Computed values

With BEEF-vdW, we obtain for orthorhombic Pb3SeTe2 (space group Immm) (under biaxial strain of +1% in the (001) plane) a volume of 35.1 Å³ per atom.
Calculations on monoclinic Mg3ZnTe4 (space group Cm) with r²SCAN yield a volume of 32.5 Å³ per atom.
With GGA-PBEsol, we obtain for tetragonal Sr2ScTaO6 (space group I4/m) (remark: without LO-TO splitting) a top optical phonon of 828 cm⁻¹.
With vdW-DF2, we obtain for scheelite lutetium orthovanadate an energy of formation of -3.33 eV per atom.
With r2SCAN+SOC, we obtain for cubic lithium thioantimonate (Li3SbS4) (space group P-43m) (biaxially strained by +1% in the (001) plane, cell otherwise fixed) an energy relative to the unstrained cell of 0.914 meV/atom and a mean in-plane stress, positive in tension of 0.663 GPa.
With HSE, we obtain for tetragonal PdSi2 (space group I4/mcm) (with the lattice vectors of CoSi2) a computed band gap of 0.00 eV.
Calculations on trigonal Mg3STe2 (space group P-3m1) (under biaxial strain of +1% in the (10-10) plane) with PET-OMAD-S+D3(BJ) (machine-learned potential) (remark: without LO-TO splitting) yield a top optical phonon of 298 cm⁻¹.
With HSE, we obtain for orthorhombic BaSrPdAg (space group Amm2) a volume of 32.2 Å³ per atom.
With AM05, we obtain for rhombohedral MgAl2SnO6 (space group R3) a computed band gap of 3.44 eV.
Calculations on rhombohedral barium hexafluoronickelate(IV) (BaNiF6) (space group R-3) with PBEsol+U yield a shear modulus (Hill average) of 9.51 GPa, a Young's modulus (Hill average) of 25.55 GPa, an elastic constant C11 of 50.20 GPa, an elastic constant C12 of 20.61 GPa and an elastic constant C13 of 10.37 GPa.
Calculations on cubic Sc6Al2O (space group Fm-3m) with r²SCAN yield a lowest optical phonon at the zone centre (negative if imaginary) of 103.3 cm⁻¹.
Calculations on tetragonal BaYO2Cl (space group P4mm) with r²SCAN yield an energy of formation of -3.30 eV per atom.
Calculations on cubic indium vanadate (InVO4) (space group F-43m) with HSE yield a volume of 26.0 Å³ per atom. Measurements on InVO4 (Cmcm) find a volume of 13.53 Å³/atom (diffraction).
With HSEsol, we obtain for Al3PAs2 (space group I-4m2) (at 3 GPa) a computed band gap of 1.97 eV.
With MN15-L, we obtain for monoclinic ScInGa2N4 (space group P2/m) (ε_[001] = +1%, uniaxial) a computed band gap of 1.43 eV.
Calculations on BaTl2Se4 (space group Cccm) with TM yield a volume of 31.5 Å³ per atom.
With SevenNet-0 (machine-learned potential), we obtain for hexagonal Hf4InGaN2 (space group P-6m2) a volume of 16.4 Å³ per atom.
With GGA-PBEsol, we obtain for tetragonal AgTl3As2Se2 (space group P-4m2) (remark: without LO-TO splitting) a top optical phonon of 184 cm⁻¹.
With r²SCAN, we obtain for trigonal Cd3SSeTe (space group P3m1) an energy of formation of -0.68 eV per atom.
With GGA-PBEsol, we obtain for orthorhombic NiCoAl (space group Cmcm) a longitudinal speed of sound in a polycrystal of 6.188 km/s, a transverse speed of sound in a polycrystal of 2.953 km/s and an elastic Debye temperature of 441.0 K.
With GGA-PBEsol, we obtain for trigonal LaAuZnAs2 (space group P3m1) a volume of 22.0 Å³ per atom.
Calculations on monoclinic Cd3ZnSeTe3 (space group Cm) with HSE yield a volume of 32.1 Å³ per atom.
Calculations on monoclinic CsRbK2Au2Sb2 (space group Pm) with LDA (remark: doubtful) yield a hole mass (harmonic mean over directions) of 1.273 m_e.
With OFR2, we obtain for tetragonal V2Sn (space group I4/mmm) a volume of 15.5 Å³ per atom.